| Formula | Space group | System | lab value | Theory | Remark | Result |
|---|---|---|---|---|---|---|
| SnSi2 | P2/m | - | - | PET-MAD-S 1.6 (machine-learned potential) | - | cell volume per atom 24.6 Å³ per atom |
| Ba2SrIn4O9 | R32 | - | - | PBEsol+D3 | - | cell volume per atom 15.2 Å³ per atom |
| C₄MoTi₄W | Pm, #6 | biaxially strained by +1.5% in the (001) plane | - | PET-MAD-S 1.6 (machine-learned potential) | - | lowest q = 0 optical phonon frequency ν_opt (minus sign if imaginary) 97.39 cm-1 |
| B₄Cr | Immm, #71 | - | - | PBEsol | - | ΔH_f -0.35 eV per atom |
| Tl₂Zn | I4/mcm, #140 | - | - | HSE12s+SOC | - | cell volume per atom 25.1 Å³ per atom |
| Al₂MoW₅ | P4̄m2, #115 | - | - | PBEsol | - | electron-phonon resistivity at 300 K 22.8 μΩ cm |
| Na₂O₄Se | I4̄2m, #121 | in the unit cell of Na₂TeO₄ | - | r2SCAN | - | ⟨d_NN⟩ 1.863 Å; ⟨d⟩ from the Se site to its 4 NNs 1.652 Å |
| MoNi2Ru | P4/mmm | - | - | LDA | - | near-Fermi-level density of states (DOS, window half-width ≈ 0.2 eV) 1.524 states/eV per atom; mean magnitude of the group velocity on the Fermi surface 2.651 10⁵ m/s |
| orthorhombic Bi₂O₅Si | Cmc2₁, #36 | - | - | r2SCAN | - | cell volume per atom 14.0 Å³ per atom |
| CsO₄Rb₂Re | I4̄, #82 | - | - | OFR2 | - | calculated minimum vertical band gap 2.171 eV |
| Mg3Hg2ZnS6 | P3m1 | - | - | PBEsol | without LO-TO splitting | highest optical phonon frequency at Γ 391 cm-1 |
| ZrTaNb2 | Fm-3m | - | - | SCAN+rVV10 | - | cell volume per atom 18.7 Å³ per atom |
| Fr₂H₃Rb | I4/mmm, #139 | biaxially strained by -1% in the (100) plane | - | PBEsol | - | static ε_r 11.4 |
| wolframite-type O₄ScTa | - | under uniaxial strain of -2% in the [100] direction | - | r2SCAN | - | static ε_r 22.2 |
| AlAs₂Ga₃P₂ | R3m, #160 | biaxially strained by +2% in the (112̄0) plane | - | HSE06 | - | calculated band-gap energy 1.69 eV |
| YPd2P2 | P4/mmm | - | - | PET-OMat-S (machine-learned potential) | - | C44 17.78 GPa; Poisson's ratio (Hill) 0.376; longitudinal sound velocity v_l (polycrystalline) 4.738 km s⁻¹; speed of sound (shear waves, polycrystal) 2.110 km s⁻¹; θ_D^el 277.6 K |
| scheelite O₄ScV | - | biaxially strained by -1.5% in the (001) plane | unstrained O4ScV (I41/amd): volume = 11.79 Å³/atom (296 K, diffraction) | SevenNet-0+D3(BJ) (machine-learned potential) | - | cell volume per atom 10.5 Å³ per atom |
| AlIrMnTa | F4̄3m, #216 | - | - | r²SCAN+rVV10 | - | cell volume per atom 13.9 Å³ per atom |
| Cu₃Ta | Pm3̄m, #221 | - | - | LAK | - | near-Fermi-level density of states (DOS, window half-width ≈ 0.2 eV) 1.355 states/eV per atom; mean magnitude of the group velocity on the Fermi surface 2.565 10⁵ m/s |
| Hf3C2N | P-3m1 | - | - | MACE-MPA-0 (machine-learned potential) | - | ΔH_f -1.35 eV per atom |
| InN₅Sc₂Y₂ | R3m, #160 | - | - | r2SCAN | without LO-TO splitting | highest optical phonon frequency at Γ 618 cm-1 |
| PtSi2 | Fm-3m | - | - | r2SCAN | - | calculated density 8.710 g/cm3; ⟨d_NN⟩ 2.496 Å; lattice constant a 5.765 Å; ⟨d⟩ from the Pt site to its 8 NNs 2.496 Å |
| Ca3GeO | Imma | - | optical gap = 0.8 eV (from a Tauc plot for a direct gap, at room temperature, by diffuse reflectance, on a pressed powder) | PBEsol | doubtful: the gap is so narrow that the bands may be crossed or inverted | calculated band-gap energy 0.03 eV |
| AgAsY | P6₃/mmc, #194 | - | - | r2SCAN | - | calculated band-gap energy 0.00 eV |
| BeMg₃Se₂Te₂ | Pmm2, #25 | - | - | HSE12s | - | lowest q = 0 optical phonon frequency ν_opt (minus sign if imaginary) 43.61 cm-1 |
| anti-CdI2-type OTi₂ | P3̄m1, #164 | uniaxial [11̄00] strain of +2%, laterally clamped | - | HISS | without LO-TO splitting | highest optical phonon frequency at Γ 498 cm-1 |
| PbMgC2O6 | R-3 | on the lattice of BaMgC2O6 | - | HSE06 | - | calculated minimum vertical band gap 5.749 eV |
| Ca₃Cu₂P₄Zn₂ | P3̄m1, #164 | under uniaxial strain of -1.5% in the [0001] direction | - | PET-MAD-S 1.6 (machine-learned potential) | - | lowest q = 0 optical phonon frequency ν_opt (minus sign if imaginary) 62.51 cm-1 |
| CaPbSr₂Te₄ | P2/m, #10 | uniaxial [001] strain of +1.5%, laterally clamped | - | BEEF-vdW | - | E(ε) − E(0) 1.432 meV atom⁻¹; axial stress under uniaxial loading (tensile positive) 0.847 GPa |
| N₂Zn₃ | P6₃/mmc, #194 | - | - | MACE-MPA-0 (machine-learned potential) | - | cell volume per atom 12.1 Å³ per atom |
| B₄Mo₃ | Immm, #71 | - | - | PBEsol | - | cell volume per atom 9.5 Å³ per atom |
| Ca₂CuIrN₂ | Pmmm, #47 | - | - | PBEsol | - | cell volume per atom 15.6 Å³ per atom |